First-principles data

In experiments on MnSi (P213), the band gap is 0 eV (a metal, no gap). Within DFT-PBEsol, B20 MnSi (P213) is found to have a theoretical energy gap of 0.00 eV.

In the lab, Cu3SbSe3 (Pnma) shows a band gap of 0.95 eV (powder, 295 K, optical absorption edge). Within DFT (LDA), bytízite (Cu3SbSe3) is found to have a theoretical energy gap of 0.38 eV.

When Li(H2SeO3)(HSeO3) (Pc) is measured, the optical gap is 4.9 eV (single crystal, 293 K, optical absorption edge). Li(H2SeO3)(HSeO3) (Pc) (structure relaxed at the r²SCAN level) was studied in CAM-B3LYP, where its theoretical energy gap equals 9.07 eV.

When Ba2YInSe5 (Cmc21) is measured, the band gap is 2.31 eV (powder, diffuse reflectance). Ba2YInSe5 (barium yttrium indium selenide) (Cmc21) was studied in DFT-PBE, where its theoretical energy gap equals 1.17 eV.

When RbF (Fm-3m) is measured, the band gap is 10.3 eV (rock salt, mostly low-temperature values). Within evGW0, rock-salt RbF (structure relaxed at the r²SCAN level) is found to have a theoretical energy gap of 10.39 eV.

Measurements on BaZn2As2 (tetragonal ThCr2Si2-type (beta), I4/mmm) find a band gap of 0.23 eV (ceramic, four-probe dc conductivity). α-BaZn2As2 (Pnma) was studied in r²SCAN+D3, where its theoretical energy gap equals 0.50 eV.

Within RPBE, Ca2Ge (Pnma) is found to have a theoretical energy gap of 0.39 eV.

As measured, LiGaO2 (Pna21) has a band gap of 5.6 eV (orthorhombic). LiGaO2 (lithium gallium oxide) (Pna21) was studied in SCAN, where its theoretical energy gap equals 3.87 eV.

pseudo-hollandite TlCr5Se8 was studied in DFT-HSE06, where its theoretical energy gap equals 0.92 eV.

When CaO (Fm-3m) is measured, the band gap is 7.0 eV (NaCl type, approximate value). Within PBE0, B1 CaO (structure relaxed at the r²SCAN level) is found to have a theoretical energy gap of 6.05 eV.

When Tl3AsSe3 (R3m) is measured, the band gap is 1.3 eV. Tl3AsSe3 (R3m) (r2SCAN+rVV10 optimized structure) was studied in G0W0 from r²SCAN, where its theoretical energy gap equals 1.34 eV.

Experimentally, BiOI (P4/nmm) has a band gap of 1.9 eV (tetragonal, powder, UV-vis diffuse reflectance). Within PBE0, matlockite-type BiOI (r2SCAN+rVV10 optimized structure) is found to have a theoretical energy gap of 2.98 eV.

Within DFT-HSE06, K2O2 (potassium oxide) (Cmce) is found to have a theoretical energy gap of 4.00 eV.

In the lab, PdS2 (Pbca) shows a band gap of 0.7 eV. Within PBEsol with its own U and V, orthorhombic PdS2 (r2SCAN+rVV10 optimized structure) is found to have a theoretical energy gap of 0.65 eV.

Within r²SCANh, Cs2AgVS4 (cesium silver vanadium sulfide) (Fddd) is found to have a theoretical energy gap of 2.31 eV.

Experiment gives CdGa2S4 (I-4) a band gap of 3.58 eV (300 K). defect chalcopyrite CdGa2S4 (structure relaxed at the r²SCAN level) was studied in QSGW with the vertex, where its theoretical energy gap equals 3.84 eV.

Within DFT-HSE06, P2Se5 (P21/c) is found to have a theoretical energy gap of 2.41 eV.

Experiment gives B4C (R-3m) a band gap of 2.09 eV (optical measurements). B4C (Cm) was studied in PBE0, where its theoretical energy gap equals 4.52 eV.

In the lab, OsSb2 (Pnnm) shows a band gap of 0.2 eV. marcasite-type OsSb2 (structure relaxed at the r²SCAN level) was studied in r²SCAN's gap plus its shift to 300 K, by r²SCAN's harmonic phonons, and in part a learned potential's expansion of a structure that it relaxed and DFT didn't, where its theoretical energy gap equals 0.37 eV.

Measurements on Ag7PbP3S12 (monoclinic) find a band gap of 2.09 eV. Ag7PbP3S12 (P21/c) (structure relaxed at the r²SCAN level) was studied in B3LYP (remark: it relaxed far from the starting structure), where its theoretical energy gap equals 3.04 eV.

Within HISS, MnGeP2 chalcopyrite (structure relaxed at the r²SCAN level) is found to have a theoretical energy gap of 2.19 eV.

xenotime TmPO4 was studied in rVV10 (remark: 4f levels left out), where its theoretical energy gap equals 5.68 eV.

Experiment gives SbSI (Pnma) a band gap of 1.9 eV (powder, room-temperature diffuse reflectance). paraelectric SbSI (Pnma) was studied in RPBE (remark: it relaxed far from the starting structure), where its theoretical energy gap equals 1.96 eV.

Within HSE06+D3, tetragonal KO2 (I4/mmm) is found to have a theoretical energy gap of 2.25 eV.

Experimentally, BaSn2S5 (orthorhombic) has a band gap of 2.35 eV (single crystal, approximate value). Within mBJ, BaSn2S5 (barium tin sulfide) (Pccn) (r2SCAN+rVV10 optimized structure) is found to have a theoretical energy gap of 2.36 eV.

Experiment gives Cs2Hg6S7 (P42nm) a band gap of 1.63 eV (single crystal, direct, undoped). Cs2Hg6S7 (cesium mercury sulfide) (P42nm) was studied in DFT-HSE06, where its theoretical energy gap equals 1.41 eV.

As measured, Ba0.6Sr0.4TiO3 (alloy, Pm-3m) has an optical gap of 3.1 eV (ceramic, UV-vis absorption). Within rev-vdW-DF2, Ba3Sr2Ti5O15 (barium strontium titanium oxide) (C2/m) is found to have a theoretical energy gap of 1.81 eV.

Experiment gives LaPO4 (P21/c) a band gap of 8.7 eV. LaPO4 (P21/c) was studied in DFT-r2SCAN, where its theoretical energy gap equals 5.37 eV.

In the lab, CoGa2O4 (spinel, Fd-3m) shows a band gap of 3.55 eV. Within G0W0 from r²SCAN+U, CoGa2O4 (cobalt gallium oxide) (Imma) (structure from r2SCAN with a Hubbard U correction) is found to have a theoretical energy gap of 2.69 eV.

orthorhombic BaBr2 (Pnma) was studied in PBE0, where its theoretical energy gap equals 6.24 eV.

As measured, SnP2S6 (R3) has a band gap of 2.3 eV (layered rhombohedral R3, single crystal, UV-Vis-NIR transmission). SnP2S6 (R3) was studied in r²SCAN, corrected for spin-orbit coupling, where its theoretical energy gap equals 1.57 eV.

Experimentally, Tl2S (R3) has a band gap of 1.12 eV (anti-CdI2-type superstructure, optical absorption). Within an optimally tuned hybrid with spin-orbit coupling, carlinite (Tl2S) (r2SCAN+rVV10 optimized structure) is found to have a theoretical energy gap of 1.22 eV.